corundum-type Ga$_{2}$O$_{3}$ | HSE06+BSE | refractive index at λ = 589 nm from the Bethe–Salpeter equation 2.007; vs observed: Ga2O3 (R-3c): refractive index 2.01 (film, 269 nm, at 633 nm, spectroscopic ellipsometry)